CsRbBrI in No. 139 | revPBE | cell volume per atom: 48.4 Å3/atom
Ru, (111) film, about 11 Å thick, with Co for the outermost Ru | GGA-PBEsol | E_vac − EF: 4.89 eV
PtSeTe in No. 156, neutral Pt-on-Te antisite defect, 27-site supercell, all Δμ = 0 relative to the elemental phases | PET-OMAD-S (machine-learned potential) | defect formation energy: 1.65 eV
AgPd₂AuSn₂(101̄0) in No. 164, slab thickness = 4.0 Å | r²SCAN | theoretical band gap Eg: 0.00 eV
Hf₂S₂SeTe in No. 6 | LDA (remark: doubtful) | electronic density of states near the Fermi level (within about 0.2 eV): 0.121 states/eV per atom
α-tin selenide, freestanding sheet, 2-layer | GGA-PBE | EA: 3.57 eV [observed: SnSe (orthorhombic (GeS-type, Pnma)): electron affinity = 4.03 eV ((100) face, photoemission plus optical absorption)]
Cr₂PAs in No. 31 | GGA-PBE | theoretical band gap Eg: 0.00 eV
Ti₂NbN₃(001) in No. 139, slab thickness = 6.4 Å | PET-OMat-S (machine-learned potential) | specific surface energy: 1.15 J/m^2
wurtzite InN in P63mc, under -1.5% of biaxial strain in the (0001) plane | GGA-PBEsol | lattice parameter a: 3.478 Å | lattice constant c: 5.771 Å [observed: unstrained InN (wurtzite, P63mc): a = 3.54, c = 5.71 Å]
NbSiC₂ in No. 156, Nb-site Y (site 3 of 3), site fraction 1/9 | GGA-PBEsol | electronic density of states near the Fermi level (within about 0.4 eV): 0.349 states/eV per atom
rutile tin dioxide(100) in No. 136, slab thickness = 4.8 Å | LDA | E_vac − E_VBM: 8.34 eV [observed: SnO2 (P42/mnm): ionisation energy = 7.9 eV (valence band maximum relative to vacuum)]
FeCoNi in P3m1, (11-20) surface, 4.0 Å film | EAM (force field) | specific surface energy: 1.76 J/m^2
WGeSi in No. 63 | PW91 (remark: doubtful) | electronic density of states near the Fermi level (within about 0.2 eV): 0.146 states/eV per atom
ReSTe in No. 119, neutral S monovacancy, 24-site supercell | PBE0 (remark: doubtful: the moment doesn't fit the electron count, so bands are partly filled on this k-mesh) | theoretical maximum gap around the Fermi energy: 0.280 eV | theoretical electronic gap between occupied and empty levels: 0.000 eV | total spin moment per cell: 1.5 Bohr magnetons | maximum site-projected spin moment: 0.656 Bohr magnetons
CsCl-type IrAl, neutral Al-on-Ir antisite defect, 32-site supercell | GGA-PBEsol (remark: doubtful) | electronic density of states near the Fermi level (within about 0.4 eV): 0.257 states/eV per atom
ZrAsBr in No. 156, freestanding sheet, 1 monolayer | LDA (remark: doubtful) | directionally averaged hole effective mass (harmonic mean): 0.685 m_0
Rb₂Mg₂SbBi in No. 99, neutral Sb-on-Bi antisite defect, 24-site supercell | GGA-PBE | average outward breathing displacement of the defect's nearest neighbours: -0.014 Å | greatest distance moved by any host atom: 0.032 Å
TiVC₂ in No. 166, neutral vanadium monovacancy, 28-site supercell | GGA-PBE | electronic density of states near the Fermi level (within about 0.4 eV): 0.347 states/eV per atom
rhombohedral barium titanate, neutral Ba monovacancy, (0001) biaxial strain ε = -1.6%, 35-atom cell, relative to the pure elements | PET-OMat-S+D3(BJ) (machine-learned potential) | defect formation energy: 8.92 eV
CoNiSi₂ in No. 25 | GGA-PBE | lattice parameter a: 2.907 Å | unit-cell edge length b: 3.320 Å | lattice constant c: 4.747 Å
Ga₂AlP₂As(112̄0) in No. 156, slab thickness = 5.9 Å | GGA-PBE | specific surface energy: 0.77 J/m^2
hafnium silicate (HfSiO₄) in No. 65, neutral O self-interstitial, 24-site supercell | GGA-PBEsol | theoretical maximum gap around the Fermi energy: 2.018 eV | theoretical electronic gap between occupied and empty levels: 2.018 eV [observed: undoped HfSiO4 (amorphous): band gap = 6.0 eV]
manganese sulfide (MnS) in No. 166, Mn-site Sb, site fraction 1/14 | GGA-PBEsol | total spin moment per cell: 4.014 Bohr magnetons | maximum site-projected spin moment: 3.941 Bohr magnetons
gallium phosphate (GaPO₄) in No. 82, (100)-oriented surface, slab thickness = 4.9 Å | GGA-PBE | E_vac − E_VBM: 8.14 eV